With PET-MAD-S 1.6 (machine-learned potential), we obtain for Zr2AlC MAX phase (P63/mmc) a ΔEf of -0.77 eV/atom.
With HSE06@PBE, we obtain for B1 sodium fluoride (001) (4.7 Å film) a computed E_gap of 7.54 eV. As measured, bulk NaF (Fm-3m) has a band gap of 11.5 eV.
With GGA-PBEsol, we obtain for MoFe₂B₄ (#71) a net spin moment of 0.19 μ_B/atom.
Calculations on the (110) surface of W6C5 (C2/m) (8.7 Å film) with r²SCAN yield an electron work function of 4.34 eV.
With DFT-LDA, we obtain for P substituting for Te in PdTe2 (Pa-3) (1 in 16) (remark: doubtful: it includes the strain energy of another functional's geometry) a substitution energy E_sub of 0.55 eV.
With r²SCAN, we obtain for indium mononitride (11-20) (9.0 Å film) an E_vac − E_CBM of 4.95 eV. As measured, InN (P63mc) has an electron affinity of 5.8 eV.
Calculations on Zn₄CdHgS₆ (#6) with Stillinger-Weber (force field) yield an average volume per atom of 21.5 Å³ per atom.
Calculations on the point defect Znᵢ× in Mg₂ZnS₃ (#71) (30-atom cell) with GGA-PBE yield a largest displacement magnitude among host-lattice atoms of 1.100 Å.
Calculations on Ga₃SbS₄ (#139) with DFT-LDA (remark: doubtful) yield a DOS within ~0.2 eV of EF of 0.461 states/eV per atom.
With HSE, we obtain for the point defect S_Se× (site 2 of 5) in Sn₃SSe₅ (#156) (36-atom cell) a computed largest eigenvalue gap in the neighborhood of the Fermi level of 1.226 eV and a computed occupied-unoccupied gap of 1.226 eV. As measured, undoped Sn3SSe5 (alloy, P-3m1) has an optical gap of 1.41 eV (300 K, piezoreflectance).
Calculations on FeB-type titanium monosilicide with GGA-PBEsol yield a DOS within ~0.4 eV of EF of 0.384 states/eV per atom.
Calculations on Sb substituting for Ge (next to 4 Si) in SiGe (P3m1) (1 in 16) with r²SCAN (remark: doubtful: it includes the strain energy of another functional's geometry) yield a substitution energy E_sub of 1.12 eV.
With GGA-PBEsol, we obtain for the (110) surface of SnS (Pnma) (5.6 Å film) a nearest-neighbor distance averaged over all atoms of 2.511 Å, a height difference between the highest and lowest nuclei in the film of 4.416 Å and a shortest interatomic distance of 2.388 Å.
With GGA-PBEsol, we obtain for a neutral H vacancy in KH2N (P21/m) (32-atom cell, from the pure elements) (remark: doubtful: it includes the strain energy of another functional's geometry) an energy of formation of 2.56 eV.
Calculations on TiGeSi (001) (#15) (10.8 Å film) with revPBE (remark: doubtful: it includes the strain energy of another functional's geometry) yield a surface energy σ of 1.49 J/m^2.
With revPBE+D3(BJ), we obtain for the point defect Cd_Au (2-fold site) in Au₂P₃ (#12) (1 in 12) (remark: doubtful: it includes the strain energy of another functional's geometry) a substitution energy E_sub of 0.60 eV.